DFT results

At the LDA level, TaMoSe2Te2 in P3m1 shows a near-Fermi-level density of states (DOS, window half-width ≈ 0.2 eV) of 0.520 states/eV per atom.
At the r2SCAN level, HfTiW2N4O4 in Cm shows a calculated direct band gap of 1.561 eV.
At the PBE level, tetragonal La-Cu-Al compound LaCuAl3 in I4mm (lattice fixed to that of LaAuAl3) shows a mean nearest-neighbor separation of 2.666 Å and a mean bond length between the Cu site and its 5 nearest neighbours of 2.527 Å.
According to GFN1-xTB (tight binding), SbB7N8 in Cm (-0.75% uniaxial strain along [010]) has an atomic volume of 10.9 Å³ per atom.
According to r2SCAN, a sheet of AlS (remark: without LO-TO splitting) has a highest optical phonon frequency at Γ of 502 1/cm.
According to AM05, fcc Cu has an atomic volume of 11.3 Å³ per atom. Experiment gives it a volume of 11.50 Å³/atom (diffraction).
At the PBE level, tetragonal rubidium tin oxide (Rb2Sn2O5) in P4/mmm (under uniaxial strain of -1.2% in the [100] direction) shows a lattice parameter c of 9.332 Å, a density of 5.366 g/cm3, a mean nearest-neighbor separation of 2.236 Å, a distance from tin to the closest atom in its first coordination shell of 2.028 Å, a d_max from Sn to its first coordination shell of 2.069 Å and an average transverse strain of 0.505 %.
At the PBEsol level, tetragonal Cu-Ni-Zn compound CuNi3Zn4 in I4/mmm (biaxially strained by +0.8% in the (001) plane) shows an atomic volume of 11.7 Å³ per atom.
At the PBEsol level, tetragonal barium manganese antimonide (BaMnSb2) in I-4m2 (pressurized to 8 GPa) shows an atomic volume of 25.1 Å³ per atom. Measurements on BaMnSb2 (I4/mmm) at ambient pressure find a volume of 31.22 Å³/atom (diffraction).
According to r2SCAN, a sheet of WReS2Te2 (remark: doubtful) has a workfunction of 3.64 eV.
At the SevenNet-0 (machine-learned potential) level, rhombohedral gold aluminum oxide (AuAlO2) in R-3m (remark: without LO-TO splitting) shows a highest optical phonon frequency at Γ of 659 1/cm.
According to PBEsol, rhombohedral RbLaAsCl in R3m (biaxially strained by +0.5% in the (0001) plane) has an out-of-plane strain normal to (0001) of -0.448 %.
According to PBEsol, orthorhombic Ge4SSe2Te in Pmmm has an arithmetic mean of the Voigt and Reuss shear moduli of 46.86 GPa, a Young's modulus (Voigt–Reuss–Hill average) of 113.2 GPa, a Poisson's ratio (Hill) of 0.207, a longitudinal sound speed in the polycrystalline material of 4.699 km/s, a polycrystalline transverse sound velocity of 2.855 km/s and a Debye temperature (elastic) of 335.4 K.
At the r2SCAN level, zinc-blende GaN in F-43m shows a calculated bandgap of 2.12 eV. In the lab, it shows a band gap of 3.3 eV (zincblende, 0 K).
At the rev-vdW-DF2 level, Mg2Sn2S3Se in Pm shows a calculated direct band gap of 0.658 eV.
At the LAK level, trigonal ZrSn3S4Se4 in P3m1 shows an electron effective mass m* of 0.53 m_e.
At the PBE level, wurtzite ZnS in P63mc shows a calculated bandgap of 2.08 eV. When it is measured, the band gap is 3.91 eV (2H, 2 K, gap at Gamma).
According to MACE-MPA-0+D3(BJ) (machine-learned potential), cubic K2SnBr6 (biaxially strained by +1.5% in the (001) plane) has an E_strain of 0.644 meV per atom and an average in-plane stress (tensile positive) of 0.215 GPa.
According to LAK, cubic Ni-Cu compound NiCu2 in Fm-3m has an atomic volume of 14.1 Å³ per atom.
At the LAK level, tetragonal gallium antimonide (GaSb) in I-4m2 (under uniaxial strain of -1.5% in the [110] direction) (remark: doubtful) shows an E_strain of 1.321 meV per atom.
At the PBEsol level, C15 ScAl2 in Fd-3m (+3% biaxial strain in the (001) plane) shows an atomic volume of 18.6 Å³ per atom.
According to SevenNet-0 (machine-learned potential), monoclinic Ga4N3F3 in C2 (remark: without LO-TO splitting) has a highest optical phonon frequency at Γ of 678 1/cm.
At the PBE level, orthorhombic TiSO5 in Pnma (biaxially strained by +0.8% in the (100) plane) shows an E_strain of 0.596 meV per atom and an average in-plane stress (tensile positive) of 1.197 GPa.
According to r2SCAN, an isolated sheet of CuTe2Cl (+3.6% in-plane biaxial strain) has a calculated direct band gap of 1.329 eV.